DFT results

According to r²SCAN+rVV10, orthorhombic LaPr$_{2}$AlN$_{4}$ in No. 46 has a formation energy of -1.48 eV per atom.
According to HSE06 hybrid DFT, cubic Ca$_{2}$PCl in No. 227 has a formation energy of -1.80 eV per atom.
At the HSEsol level, Tl3AsO4 in P63 shows a formation energy of -1.08 eV per atom.
At the r2SCAN meta-GGA level, orthorhombic Mg$_{9}$Te$_{2}$Se$_{5}$S$_{2}$ in No. 31 shows a formation energy of -1.39 eV per atom.
At the DFT (PBEsol) level, Ta17Zn5 in P2/m shows a formation energy of 0.02 eV per atom.
According to r²SCANh, cubic strontium sulphide (SrS) in No. 216 has a formation energy of -2.16 eV per atom. As measured, SrS (Fm-3m) has a formation enthalpy of -453 kJ/mol.
According to HSE06 hybrid DFT, orthorhombic Mg$_{5}$Sn$_{12}$GeO$_{30}$ in No. 38 has a formation energy of -1.83 eV per atom.
According to r2SCAN meta-GGA, monoclinic TiSi$_{17}$N$_{24}$ in No. 6 has a formation energy of -1.28 eV per atom.
According to r2SCAN meta-GGA, tetragonal YNi$_{6}$Pt$_{24}$Pb in No. 123 has a formation energy of -0.19 eV per atom.
According to r2SCAN meta-GGA, trigonal Ti$_{2}$W$_{2}$Au$_{2}$C$_{3}$ in No. 164 has a formation energy of -0.42 eV per atom.
At the r2SCAN meta-GGA level, NaCu6Ta8O24 in Pm-3 shows a formation energy of -2.41 eV per atom.
At the r2SCAN meta-GGA level, monoclinic K$_{2}$Ba$_{5}$Nb$_{8}$O$_{26}$ in No. 8 shows a formation energy of -3.04 eV per atom.
At the HSE06 hybrid DFT level, orthorhombic Rb$_{2}$Zn$_{3}$Se$_{4}$ in No. 72 shows a formation energy of -1.05 eV per atom.
According to r²SCAN+rVV10, chalcopyrite copper indium sulfide in No. 122 has a formation energy of -0.64 eV per atom. Experiment gives it a formation enthalpy of -221.7 kJ/mol.
At the r²SCAN+U level, monoclinic FeAl(PO$_{4}$)$_{2}$ in No. 5 shows a formation energy of -2.56 eV per atom.
According to r2SCAN meta-GGA, monoclinic LiSrCu in No. 12 has a formation energy of -0.01 eV per atom.
According to HSE06 hybrid DFT, Na8Bi7SbO24 in R3 has a formation energy of -1.16 eV per atom.
At the DFT (PBEsol) level, SrCu2Si2 in I4/mmm shows a formation energy of -0.40 eV per atom.
According to r²SCAN+U, triclinic K$_{18}$Ni$_{10}$Sn$_{11}$O$_{40}$ in No. 1 has a formation energy of -1.68 eV per atom.
According to r²SCAN+rVV10, tetragonal calcium silicon nitride (CaSiN$_{2}$) in No. 122 has a formation energy of -1.50 eV per atom.
At the r²SCAN+rVV10 level, tetragonal Ca$_{2}$LaAl$_{3}$Sn$_{2}$O$_{12}$ in No. 142 shows a formation energy of -3.06 eV per atom.
At the r2SCAN meta-GGA level, rhombohedral PtRhO$_{2}$ in No. 166 shows a formation energy of -0.72 eV per atom.
According to r2SCAN meta-GGA, hexagonal RaSnO$_{3}$ in No. 194 has a formation energy of -2.33 eV per atom.
At the HSE06+D3 level, monoclinic LiCdZnInS$_{4}$ in No. 10 shows a formation energy of -0.89 eV per atom.
At the r²SCANh level, orthorhombic Lu$_{3}$AlC$_{3}$ in No. 62 shows a formation energy of -0.50 eV per atom.
According to r²SCAN+rVV10, rhombohedral InSbF$_{6}$ in No. 148 has a formation energy of -2.57 eV per atom.
According to vdW-DF3-opt2, orthorhombic Ga(OH)$_{2}$F in No. 19 has a formation energy of -1.73 eV per atom.
At the r2SCAN meta-GGA level, tetragonal Ni$_{8}$GaAl in No. 123 shows a formation energy of -0.27 eV per atom.
At the r²SCAN+rVV10 level, hexagonal Cs$_{2}$Au in No. 194 shows a formation energy of -0.14 eV per atom.
At the r2SCAN meta-GGA level, rhombohedral AgRhO$_{3}$ in No. 148 shows a formation energy of -0.57 eV per atom.
According to optB86b-vdW, DyLuCu2O4 in P-3m1 has a formation energy of -2.50 eV per atom.
At the r2SCAN meta-GGA level, rhombohedral Os$_{2}$Ir$_{3}$Pd$_{2}$ in No. 166 (no spin) shows a formation energy of 0.10 eV per atom.